γ-FeO(OH) (No. 36) by r²SCAN+U+rVV10 -> bulk modulus B 101 GPa [lab value: FeO(OH) (goethite, Pnma): bulk modulus 129 GPa (powder, 298 K, synchrotron XRD)]
Ni2GaGe (No. 4) by r²SCAN+rVV10 -> bulk modulus B 166 GPa
CaCu2S2 (No. 164) by DFT-r2SCAN -> bulk modulus B 83 GPa
InSbS2 (No. 166) by r²SCAN+rVV10 -> bulk modulus B 67 GPa
LaCu4Al (Cmmm) by DFT-r2SCAN -> bulk modulus B 104 GPa
Zn2TeO5 (C2/c) by DFT-r2SCAN -> bulk modulus B 152 GPa
RhZn7 (Fm-3m) by DFT-r2SCAN -> bulk modulus B 124 GPa
Ti3SiN (No. 63) by DFT-r2SCAN -> bulk modulus B 189 GPa
CdGaAlSe4 (I-4) by r²SCAN+rVV10 -> bulk modulus B 41 GPa
Li2CdGeO4 (No. 31) by DFT-r2SCAN -> bulk modulus B 83 GPa
TiTaSb (No. 139) by DFT-r2SCAN -> bulk modulus B 120 GPa
AgZnGaTe3 (No. 20) by DFT-r2SCAN -> bulk modulus B 47 GPa
Sc3AlC2 (No. 194) by DFT-r2SCAN -> bulk modulus B 85 GPa
LaCo2AsN (No. 63) by DFT-r2SCAN -> bulk modulus B 139 GPa
La2PtZn (No. 11) by DFT-r2SCAN -> bulk modulus B 60 GPa
SiTeS (P21/c) by DFT-r2SCAN -> bulk modulus B 9 GPa
NiWO4 (No. 13) by DFT-r2SCAN -> bulk modulus B 175 GPa [lab value: bulk modulus 137 GPa (monoclinic wolframite, powder, high-pressure synchrotron XRD)]
MgCd2S3 (No. 44) by r²SCAN+rVV10 -> bulk modulus B 62 GPa
ThCr2Si2-type SrCo2Si2 (I4/mmm) by DFT-PBEsol -> bulk modulus B 90 GPa
rock-salt HfC by DFT-r2SCAN -> bulk modulus B 246 GPa [lab value: bulk modulus 241 GPa (298 K)]
BaGaGe (No. 194) by DFT-r2SCAN -> bulk modulus B 46 GPa
Zr5Co4Ni (P4/mmm) by DFT-r2SCAN -> bulk modulus B 135 GPa
Y3In5O12 (No. 230) by DFT-r2SCAN -> bulk modulus B 141 GPa
NbMnSi (P-62m) by DFT-r2SCAN -> bulk modulus B 158 GPa